Calculated properties

With r2SCAN, we obtain for Bi<sub>Mg</sub> in magnesium tetraboride in Pnma (1 of 8 replaced) a ΔE<sub>sub</sub> of 5.10 eV. With SevenNet-l3i5 (machine-learned potential), we obtain for Co<sub>2</sub>ScYMg<sub>3</sub> in C2/m a volume per atom of 20.7 Å³ per atom. With rev-vdW-DF2, we obtain for InCo<sub>3</sub>Sc<sub>2</sub> in P6<sub>3</sub>/mmc a density of electronic states g(E) within roughly 0.4 eV on either side of the Fermi level of 1.156 states/eV per atom, a spin polarization around the Fermi energy of -28.33 % and a largest on-site spin moment of 0.495 Bohr magnetons. Calculations on the (100) surface of SnInAu<sub>2</sub>Ba in I-4m2 (thickness t = 9.3 Å) with TM (remark: doubtful) yield a density of electronic states g(E) within roughly 0.2 eV on either side of the Fermi level of 0.496 states/eV per atom. With r2SCAN, we obtain for V<sub>Au</sub> (q = 0) (site 3 of 4) in Sn<sub>4</sub>CuAu<sub>3</sub> in P-3m1 (48-atom supercell) an average outward displacement of the defect's nearest neighbors of -0.121 Å and a largest displacement of a host atom of 0.126 Å. Calculations on Pb<sub>Ga</sub> (site 4 of 5) in Ga<sub>5</sub>In<sub>3</sub>P<sub>7</sub>As in Pmm2 (1 of 10 replaced) with r2SCAN yield a cell length a of 4.018 Å, a b lattice parameter of 4.026 Å, a c-axis lattice parameter of 22.93 Å, a mean dopant-site bond length (CN = 4) of 2.713 Å and an atomic volume change ΔΩ/Ω<sub>0</sub> of 2.895 %. With HSE12, we obtain for the (10-11) surface of AlB2-type yttrium diboride (thickness t = 15.9 Å) (remark: doubtful: it includes the strain energy of another functional's geometry) a surface energy γ of 1.90 J/m2. With r2SCAN, we obtain for FeAgS<sub>2</sub>O<sub>8</sub> in C2/m (remark: not the ground state) a largest on-site spin moment of 4.078 Bohr magnetons. With PBEsol, we obtain for Hg<sub>2</sub>U in P6/mmm a calculated electronic band gap of 0.00 eV. With HSE06, we obtain for the (010) surface of titanium monosilicide in Cmcm (thickness t = 9.3 Å) (remark: doubtful: it includes the strain energy of another functional's geometry) a surface energy γ of 2.04 J/m2. Calculations on the (010) surface of SnLa<sub>3</sub>Sb<sub>2</sub> in Immm (thickness t = 9.7 Å) with r2SCAN yield a mean distance to the closest neighbouring atom of 3.224 Å, a slab thickness d between the centres of the outermost atoms of 6.661 Å and a shortest interatomic contact of 3.192 Å. Calculations on SrSiO3 in Pna21 with r2SCAN+D3(BJ)-ATM yield a volume per atom of 17.0 Å³ per atom. As measured, SrSiO3 (C2/c) has a volume of 14.87 Å³/atom (293 K, diffraction). Calculations on a slab model of the (001) surface of AlY<sub>3</sub>Se<sub>2</sub> (film thickness ~13 Å, plane indexed on the ordered lattice, La replacing the outermost Y atoms) with r2SCAN (remark: doubtful) yield a WF of 2.36 eV. With WC, we obtain for a slab model of the (001) surface of Ni<sub>4</sub>S (around 10 angstroms thick, outermost nickel swapped out for palladium) a density of electronic states g(E) within roughly 0.2 eV on either side of the Fermi level of 0.802 states/eV per atom. With r2SCAN, we obtain for the (010) surface of Al<sub>3</sub>GaP<sub>2</sub>Sb<sub>2</sub> in Cm (thickness t = 6.2 Å) a surface energy γ of 0.75 J/m2. With LDA, we obtain for P substituting for Sb (site 2 of 4) in In5AlAs2Sb4 in P1 (1 in 12) a calculated electronic gap between occupied and empty levels of 0.000 eV.